Ba3PdO (Pnma), compare: mixture
functional: DFT (LDA)
calculated band gap in LDA: 0.00 eV

trigonal Au<sub>3</sub>CsS<sub>2</sub> (P-3m1, #164)
functional: r2SCAN+rVV10
energy of formation: -0.5 eV/atom

fourfold N beside Ga in Y2O3 at Δμ(O) = −3 eV
functional: VASP (PBEsol, Makov-Payne)
relaxation energy of the first electron: 1.27 eV
optical depth of the first electron: 1.17 eV
correlation energy U: -0.287 eV

monoclinic Ga<sub>2</sub>O<sub>4</sub>Sr (P2<sub>1</sub>/m, #11)
functional: DFT (r2SCAN)
calculated band gap: 3.8 eV
measured: Ga2O4Sr (phase not stated): optical gap 4.7 eV (optical absorption)

AlSb containing 10^19.9 Be atoms/cm³, grown at 900 °C and anion richness 0.7 (0 = anion-poor, 1 = anion-rich)
functional: VASP (PBEsol with hybrid band edges)
log10 of the holes per cm³: 19.89
supersaturation: 0.210 eV

LuSb2O4Cl (P4212), no spin
functional: DFT (r2SCAN)
energy of formation: -2.2 eV/atom

CsPt4P (P4/mmm), (001) surface, another cut
functional: DFT (r2SCAN)
surface energy: 0.8 J/m2

KPt2Ga (P-3m1)
functional: DFT (r2SCAN)
net moment: 0.0 μB/atom

hexagonal CuTe<sub>4</sub>Zn<sub>3</sub> (P6<sub>3</sub>mc, #186)
functional: DFT (PBE)
energy of formation: -0.3 eV/atom

Cd3O2Cl2 (P21/c)
functional: hybrid DFT (HSE06)
calculated band gap: 2.7 eV

GaP, doped with 10^19 cm⁻³ Be, grown at 750 °C with anion share 0
functional: our DFT code (r2SCAN)
log10 of the holes per cm³: 19.00
supersaturation: -0.000890 eV

In knocked out of GaP
functional: VASP (LDA)
displacement threshold: 12.9 eV
least electron energy that displaces: 463 keV
energy of the Frenkel pair: 5.88 eV
pair's relaxation volume: -3.68 Å³

InAs with 47% GaAs, doped with 10^19.15 cm⁻³ Be, grown at 900 °C with anion share 0.58
functional: HSE (33% exact exchange) with PBEsol spin-orbit shift
acceptor level: 0.0178 eV

delta-B<sub>3</sub>BiO<sub>6</sub>
functional: DFT (r2SCAN)
volume: 9 Å³/atom
measured: B3BiO6 (C2): volume 11.13 Å³/atom (diffraction)

orthorhombic BBe<sub>2</sub>CsS<sub>4</sub> (Ima2, #46)
functional: hybrid DFT (HSE06)
calculated least direct gap: 4.25 eV

rhombohedral Ca<sub>3</sub>Li<sub>3</sub>P<sub>2</sub>Zn<sub>2</sub> (R3m, #160)
functional: DFT (PBE)
energy of formation: -0.7 eV/atom

Nb3B2 (P4/mbm)
functional: DFT (PBE)
volume: 13 Å³/atom

Sr–O complex in Al<sub>18</sub>Ga<sub>18</sub>N<sub>36</sub>
functional: HSE06 with charge correction, and PBE+U band edges corrected to HSE06
level above the valence edge: 0.8940 eV

rhombohedral LiMo<sub>2</sub>Na<sub>3</sub>O<sub>8</sub> (R-3m, #166)
functional: DFT (r2SCAN)
energy of formation: -2.2 eV/atom

Sr2Pd2Al (Fdd2), (111) surface
functional: DFT (r2SCAN)
surface energy: 0.8 J/m2

550 °C-annealed GaP with an AlP content of 20% and beryllium doping of 10^17.72 cm⁻³ (growth conditions: 1000 °C, anion share 0.45, 10^−1 bar hydrogen)
functional: HSE (33% exact exchange) defect and phase energies in mass action
supersaturation: -0.778 eV

monoclinic BaI<sub>2</sub>OPb (C2/m, #12)
functional: r2SCAN+rVV10
density: 5.94 g/cm³
cohesive energy: 3.98 eV/atom

(10-11) rhombohedral Mo<sub>6</sub>Se<sub>8</sub>Tl surface (R-3, #148)
functional: DFT (r2SCAN)
surface energy: 0.3 J/m2

B19 IrMo
functional: DFT (PBE)
net moment: 0.0 μB/atom